Calculated properties

Formula  Space group  System  Theory  Volume [Å³ per atom]  expt.
Ga$_2$AlSb$_3$  P3m1  -  PET-MAD-S 1.6+D3(BJ) (machine-learned potential)  29  -
In$_4$PAs$_2$Sb  Pm  -  PBE+D3  29  -
ScCrH$_2$  Pmmm  -  MACE-MPA-0 (machine-learned potential)  10  -
tetragonal BaTiO$_3$  -  (100) in-plane biaxial strain of +1%  DFT-PBEsol  13  unstrained BaTiO3 (P4mm): volume = 12.86 Å³/atom (diffraction)
GeSi$_5$  P3m1  -  PET-OMat-S (machine-learned potential)  21  -
Cd3ZnSe4  P21  -  DFT (r2SCAN)  27  -
TiW$_2$Ta$_2$  Cm  -  DFT-PBE  17  -
Ru$_2$NiGe$_2$Si  P3m1  -  PET-OMAD-S (machine-learned potential)  13  -